DFT results

Sr2Cu3O5 (Cmmm) | DFT-r2SCAN | a 3.915 angstrom | b-axis lattice constant 19.33 angstrom | c-axis lattice parameter 3.473 angstrom | D_calc 5.634 g/cm^3 | average nearest-neighbour interatomic distance 2.047 angstrom | minimum distance from Cu to its nearest neighbors 1.887 angstrom [measured: a = 3.929 Å (290 K, powder X-ray diffraction, on the paper's own axes)]
ordered BiSbSe1.5Te1.5 (R-3m), R-3m ordering, 0% unlike pairs | r²SCAN+D3(BJ) | a 4.213 angstrom | c-axis lattice parameter 60.16 angstrom | D_calc 6.902 g/cm^3 | average nearest-neighbour interatomic distance 2.963 angstrom
Hf3TaC4 (Pm-3m) | DFT-r2SCAN | a 4.584 angstrom | D_calc 13.18 g/cm^3 | average nearest-neighbour interatomic distance 2.292 angstrom
Ba2PdO2F2 (I4/mmm) | DFT-r2SCAN | a 4.158 angstrom | c-axis lattice parameter 14.02 angstrom | D_calc 6.181 g/cm^3 | average nearest-neighbour interatomic distance 2.395 angstrom [measured: a = 4.14, c = 14.046 Å (powder X-ray diffraction)]
C6H6BrN (P2_1/m), under 1.5 GPa | r²SCAN+D3(BJ) | a 5.948 angstrom | b-axis lattice constant 6.129 angstrom | c-axis lattice parameter 7.614 angstrom | D_calc 2.060 g/cm^3 | average nearest-neighbour interatomic distance 1.199 angstrom | minimum distance from N to its nearest neighbors 1.307 angstrom [measured: C6H6BrN (P21/m): a = 6.189, b = 6.614, c = 7.835 Å (single crystal, 120 K, single-crystal X-ray diffraction, on the paper's own axes)]
Al7Sb5As2 (R3m), -2% isotropic strain within the (0001) plane | DFT-r2SCAN | a 4.187 angstrom | c-axis lattice parameter 74.08 angstrom | D_calc 4.197 g/cm^3 | average nearest-neighbour interatomic distance 2.564 angstrom | minimum distance from Sb to its nearest neighbors 2.612 angstrom | distance from antimony to the furthest atom in its first coordination sphere 2.668 angstrom
Re3Pt12Cu (P4/mmm) | DFT-r2SCAN (remark: doubtful: the cells may be in different spin or electronic states, so their differences needn't come from the stated change) | a 3.903 angstrom
BaZnO2 (P3_121), +2% uniaxial strain parallel to [0001] | DFT-HSE06 | a 5.857 angstrom | c-axis lattice parameter 6.867 angstrom | D_calc 5.730 g/cm^3 | average nearest-neighbour interatomic distance 2.114 angstrom | minimum distance from Zn to its nearest neighbors 1.937 angstrom | distance from zinc to the furthest atom in its first coordination sphere 2.037 angstrom [measured: unstrained BaZnO2 (P3121): a = 5.927, c = 6.707 Å (diffraction)]
Nb3MoN4 (P-6m2), +0.5% isotropic strain within the (0001) plane | DFT-r2SCAN | a 2.969 angstrom | c-axis lattice parameter 11.09 angstrom | D_calc 8.446 g/cm^3 | average nearest-neighbour interatomic distance 2.196 angstrom | minimum distance from Mo to its nearest neighbors 2.177 angstrom | distance from molybdenum to the furthest atom in its first coordination sphere 2.177 angstrom
CuMnO2 (P-1), -1% isotropic strain within the (001) plane | DFT-r2SCAN | a 2.849 angstrom | b-axis lattice constant 3.099 angstrom | c-axis lattice parameter 5.912 angstrom | D_calc 5.529 g/cm^3 | average nearest-neighbour interatomic distance 1.855 angstrom | minimum distance from Mn to its nearest neighbors 1.918 angstrom [measured: CuMnO2 (P-1): a = 2.88 Å (2 K, neutron powder diffraction, on the paper's own axes); unstrained CuMnO2 (crednerite, C2/m): density 5.34 g/cm³]
BiAsSe (Pnma) | DFT-r2SCAN | a 8.203 angstrom | b-axis lattice constant 3.893 angstrom | c-axis lattice parameter 10.33 angstrom | D_calc 7.308 g/cm^3 | average nearest-neighbour interatomic distance 2.684 angstrom
CuSnBi (R-3m), under 6 GPa | DFT-r2SCAN | a 4.336 angstrom | c-axis lattice parameter 24.93 angstrom | D_calc 9.605 g/cm^3 | average nearest-neighbour interatomic distance 2.692 angstrom | minimum distance from Sn to its nearest neighbors 2.644 angstrom | distance from tin to the furthest atom in its first coordination sphere 2.757 angstrom